| crystal | space group | theory | remark | formation energy [eV per atom] | experimental value |
|---|---|---|---|---|---|
| SrAl2Si2 | P-3m1, #164 | r2SCAN | - | -0.36 | - |
| ZnTe (zinc telluride) | P6_3/mmc, #194 | PBEsol | - | -0.14 | ZnTe (F-43m): formation enthalpy = -28.1 kcal/mol (298 K) |
| PbZn2S2Se | I-4m2, #119 | PET-OMat-S (machine-learned potential) | - | -0.57 | - |
| BeMgZnTe3 | P3m1, #156 | PET-OMAD-S (machine-learned potential) | - | -0.47 | - |
| TiNb3H8 | Pm-3m, #221 | MS2 | - | -0.35 | - |
| defect chalcopyrite cadmium indium telluride | - | PBEsol | - | -0.32 | - |
| NbCu2Ir | P4/mmm, #123 | PET-MAD-S 1.6 (machine-learned potential) | - | -0.06 | - |
| AlBP2 | P3m1, #156 | PET-OMAD-S (machine-learned potential) | - | -0.21 | - |
| ScAlN2 | R3m | PBE | - | -1.36 | - |
| PdCuSn2 | P-3m1 | PBE | - | -0.27 | - |
| MgGa2GeN4 | I-4, #82 | PET-OMAD-S (machine-learned potential) | - | -0.63 | - |
| TiWAlC | P6_3mc, #186 | WC | - | -0.54 | - |
| HfSiSe4 | I4_1/amd, #141 | PBE | doubtful: it includes the strain energy of another functional's geometry | -0.70 | - |
| In2AlP3 | I-4m2, #119 | PBE | - | -0.37 | - |
| Ru3Rh | Pm-3m | optB86b-vdW | - | 0.08 | - |
| Li3In2 | R-3m, #166 | SevenNet-0 (machine-learned potential) | - | -0.29 | formation enthalpy = -130.5 kJ/mol, or -0.2705 eV/atom (298 K, solution calorimetry in liquid tin) |
| LaAg3B2 | P6/mmm, #191 | PBE | - | 0.41 | - |
| Mg2Ge (dimagnesium germanide) | I4/mcm, #140 | PBE | doubtful: it includes the strain energy of another functional's geometry | -0.09 | Mg2Ge (cubic, Fm-3m): formation enthalpy = -115.2 kJ/mol, or -0.398 eV/atom (298 K) |
| CaNiH3 | Pm-3m, #221 | MACE-MPA-0 (machine-learned potential) | - | -0.54 | - |
| fergusonite lanthanum orthoniobate | - | PBEsol | - | -3.26 | - |
| WV2 | Fd-3m, #227 | MACE-MPA-0 (machine-learned potential) | - | -0.05 | - |
| RuTl2 | Fddd, #70 | optB88-vdW | doubtful: it includes the strain energy of another functional's geometry | 0.65 | - |
| AgCuAl | F-43m, #216 | revPBE | - | 0.14 | - |
| CsS2 | I4/mmm, #139 | PBEsol | - | -0.58 | - |